Q: What does DFT (PBE) give for hcp Ag [P63/mmc] (+1% biaxial strain in the (0001) plane, other dimensions held) (remark: doubtful)?
A: The energy relative to the unstrained cell is 2.247 meV/atom.

Task: estimate the DFT (PBEsol) result for AlN3ScY [P3m1, no. 156] (remark: doubtful: the gap is so narrow that the bands may be inverted).
Answer: mean electron mass 0.27 m_e

Task: estimate the DFT (PBEsol) result for ordered Sn0.5Ge0.5O2 [I4_1md, no. 109].
Answer: transverse speed of sound in a polycrystal 3.812 km/s and elastic Debye temperature 572.5 K

Q: What does SCAN give for Al2AsBP2 [I-4m2, no. 119]?
A: The lowest optical phonon at the zone centre (negative if imaginary) is 65.29 cm⁻¹.

Q: What does DFT (PBEsol) give for TaRuNiAl [P4mm]?
A: The density of states within about 0.2 eV of the Fermi level is 0.840 states/eV per atom, the mean Fermi velocity is 3.415 10⁵ m/s, the shear modulus (Hill average) is 63.03 GPa, the Young's modulus (Hill average) is 171.9 GPa, the elastic constant C11 is 274.2 GPa and the elastic constant C12 is 148.3 GPa.

Q: What does DFT (PBEsol) give for GePdTi [F-43m, no. 216]?
A: The bulk modulus is 150 GPa.

Task: estimate the DFT (PBE) result for InGaAlP3 [P3m1] (+0.8% uniaxial strain along [0001]).
Answer: hole mass (harmonic mean over directions) 0.242 m_e

Task: estimate the PET-OMAD-S (machine-learned potential) result for C2SiTa [P3m1, no. 156] (remark: without LO-TO splitting).
Answer: top optical phonon 721 cm-1

Task: estimate the DFT (PBEsol) result for InPd2Sb [P-6m2, no. 187].
Answer: phonon-limited resistivity at 300 K 15 μΩ cm

Q: What does HSE06@PBE give for BeHgTe3Zn [P3m1, no. 156]?
A: The theoretical smallest direct gap is 1.395 eV.

Task: estimate the DFT (PBE) result for merenskyite (PdTe2) (at a pressure of 1 GPa).
Answer: volume 25 Å³/atom
Experiment gives PdTe2 (P-3m1) at ambient pressure a volume of 23.90 Å³/atom (113 K, diffraction).

Q: What does DFT (PBEsol) give for antifluorite Na2Se (+1% biaxial strain parallel to (110))?
A: The longitudinal speed of sound in a polycrystal is 4.078 km/s, the transverse speed of sound in a polycrystal is 2.386 km/s and the elastic Debye temperature is 264.8 K.

Q: What does DFT (r2SCAN) give for Al2Mo [P6/mmm, no. 191]?
A: The theoretical band gap is 0.0 eV.
In experiments on Al2Mo (phase not stated), the band gap is 0 eV (metallic, no gap).

Q: What does SevenNet-0 (machine-learned potential) give for hexagonal CW (+2% biaxial strain parallel to (0001)) (remark: without LO-TO splitting)?
A: The top optical phonon is 443 cm-1.

Task: estimate the DFT (PBEsol) result for NiW [Pm-3m, no. 221] (lattice parameters set to WMo values).
Answer: net moment 0.0 μB/atom

Task: estimate the DFT (PBEsol) result for anti-NiAs-type NNb (+2% (0001) biaxial strain, out-of-plane dimension fixed).
Answer: density of states within about 0.2 eV of the Fermi level 0.224 states/eV per atom, mean Fermi velocity 4.710 10⁵ m/s, Drude plasma energy (mean over directions) 3.527 eV, Drude plasma energy (in the basal plane) 3.278 eV, Drude plasma energy (along c) 3.979 eV and resistivity times mean free path, ρλ (mean over directions) 19.78 10⁻¹⁶ Ω m²
When NNb (Fm-3m) is measured, the plasma energy is 8.89 eV (film, Drude-Lorentz fit to a published dielectric function) and the plasma energy is 10.6 eV (film, ellipsometry).

Q: What does DFT (PBEsol) give for D022 Al3Ti (+2% axial strain along [110] at fixed cross-section)?
A: The mean distance to the nearest neighbour is 2.699 Å, the shortest distance from Al to its first shell of neighbours is 2.699 Å and the longest distance from Al to its first shell of neighbours is 2.878 Å.

Task: estimate the MEAM (force field) result for wurtzite AlN (under uniaxial strain of +1.5% in the [1-100] direction).
Answer: volume 10 Å³/atom
In the lab, unstrained AlN (P63mc) shows a volume of 10.43 Å³/atom (diffraction).

Q: What does DFT (r2SCAN) give for AgIrMoRu [P3m1, no. 156]?
A: The volume is 15 Å³/atom.

Q: What does revPBE give for ordered Mg2Sn0.75Ge0.25 [Pm-3m, no. 221]?
A: The highest zone-centre vibration of the computed cell is 291.3 cm⁻¹ and the energy of mixing from Mg2Ge and Mg2Sn in the Fm-3m structure is 10.66 meV/atom.

Task: estimate the DFT (LDA) result for NbIr [P4/mmm].
Answer: density of states within about 0.2 eV of the Fermi level 0.785 states/eV per atom and mean Fermi velocity 6.393 10⁵ m/s

Task: estimate the DFT (PBEsol) result for Ge4TaW [P4/mmm, no. 123].
Answer: bulk modulus 178 GPa

Q: What does DFT (PBEsol) give for ordered Cd0.5Zn0.5S [P-4m2, no. 115] (+1.2% biaxial strain parallel to (001))?
A: The volume is 22 Å³/atom.

Q: What does DFT (PBE) give for rock-salt SY?
A: The volume is 21 Å³/atom.
In the lab, it shows a volume of 20.65 Å³/atom (diffraction).